* Cs2ZrSe3 in Cmcm, no. 63: r2SCAN with spin–orbit coupling Seebeck coefficient S_a of the undoped material at 900 K -611 μV K⁻¹, Seebeck tensor component S_bb at 900 K without doping 605 μV K⁻¹, intrinsic Seebeck coefficient along the c axis at 900 K 27 μV K⁻¹
* SrAl4O7 in Pmn21, no. 31: r²SCAN E_form -3.25 eV/atom
* Co2(SO4)3 in R-3c, no. 167: r2SCAN+U (remark: has imaginary modes) min. phonon freq. (imag. as negative) -173 cm-1, largest phonon frequency in the Brillouin zone 1252 cm-1, highest zone-center longitudinal optical phonon frequency 1252 cm-1
* Gd2OSe2 in Pnma, no. 62, for T = 600 K: r²SCAN median MFP of heat-carrying phonons 11 nm, median v_g (heat carriers) 1.9 km/s, median τ of heat-carrying phonons 5.9 ps
* cubic CsClO4: r²SCAN strongest IR peak position 1101 cm-1, intensity of the strongest infrared line 1759 km/mol, total infrared absorption intensity 2005 km/mol, highest polar LO phonon frequency 1152 cm-1
* AgWSbO6 in P-31c, no. 163, for T = 600 K: r²SCAN phonon thermal conductivity in the a direction inside one 100 nm grain 1.5 W/(m·K), b-axis lattice thermal conductivity of a single 100 nm grain 1.5 W/(m·K), c-axis lattice thermal conductivity of a single 100 nm grain 0.56 W/(m·K)
* HPC-Bi2O3: r²SCAN largest purely electronic Pockels coefficient r_el 2.50 pm/V
* brushite CaHPO4·2H2O, n-type conduction: r2SCAN with spin–orbit coupling Seebeck coefficient (1e+18 cm⁻³ doping, 600 K) -496 μV K⁻¹, Seebeck coefficient (1e+19 cm⁻³ doping, 600 K) -300 μV K⁻¹, Seebeck coefficient (1e+20 cm⁻³ doping, 600 K) -126 μV K⁻¹
* BaSiN2 in Cmce, no. 64, for T = 600 K: r²SCAN median speed of heat-carrying phonons along the highest-κ direction 2.5 km/s, κ-weighted median phonon lifetime for transport along the most conductive direction 2.7 ps
* Ag2SiO3 in P212121, no. 19, p-type conduction: HSE06 with spin–orbit coupling Seebeck coefficient (1e+18 cm⁻³ doping, 600 K) 708 μV K⁻¹, Seebeck coefficient (1e+19 cm⁻³ doping, 600 K) 510 μV K⁻¹, Seebeck coefficient (1e+20 cm⁻³ doping, 600 K) 313 μV K⁻¹, Seebeck coefficient (1e+21 cm⁻³ doping, 600 K) 133 μV K⁻¹
* TiSi2O6 in C2/c, no. 15, for T = 300 K: r²SCAN lattice heat conductivity 10 W/(m·K), isotopically pure lattice thermal conductivity 11 W/(m·K), lattice thermal conductivity including grain-boundary scattering (100 nm grains) 7.2 W/(m·K), lattice heat diffusivity 4.7 mm²/s, isochoric heat capacity Cv 2.24 MJ/(m³ K), heat-capacity-weighted anharmonic phonon linewidth as a percentage of frequency 1.2
* Ir2S3 in R-3c: r²SCAN highest polar LO phonon frequency 404 cm-1
* chalcopyrite AgGaSe2: r2SCAN+rVV10 calculated band gap E_g 0.84 eV; vs experimental value: band gap = 1.83 eV
* AuAsSe in Pca21, at 600 K: r2SCAN+rVV10 lattice heat conductivity 3.6 W/(m·K), isotopically pure lattice thermal conductivity 3.6 W/(m·K), lattice thermal conductivity including grain-boundary scattering (100 nm grains) 2.5 W/(m·K), lattice heat diffusivity 2.1 mm²/s, isochoric heat capacity Cv 1.75 MJ/(m³ K), heat-capacity-weighted anharmonic phonon linewidth as a percentage of frequency 1.8
* MgNiO3 in R-3: r2SCAN+U single-axis rms displacement u_rms (Mg, 0 K) 0.049 angstrom, single-axis rms displacement u_rms (Ni, 0 K) 0.032 angstrom, single-axis rms displacement u_rms (O, 0 K) 0.050 angstrom
* InAlO3 in P63/mmc, no. 194, p-type conduction: r2SCAN with spin–orbit coupling Seebeck coefficient (1e+18 cm⁻³ doping, 300 K) 723 μV K⁻¹, Seebeck coefficient (1e+19 cm⁻³ doping, 300 K) 525 μV K⁻¹, Seebeck coefficient (1e+20 cm⁻³ doping, 300 K) 329 μV K⁻¹, Seebeck coefficient (1e+21 cm⁻³ doping, 300 K) 156 μV K⁻¹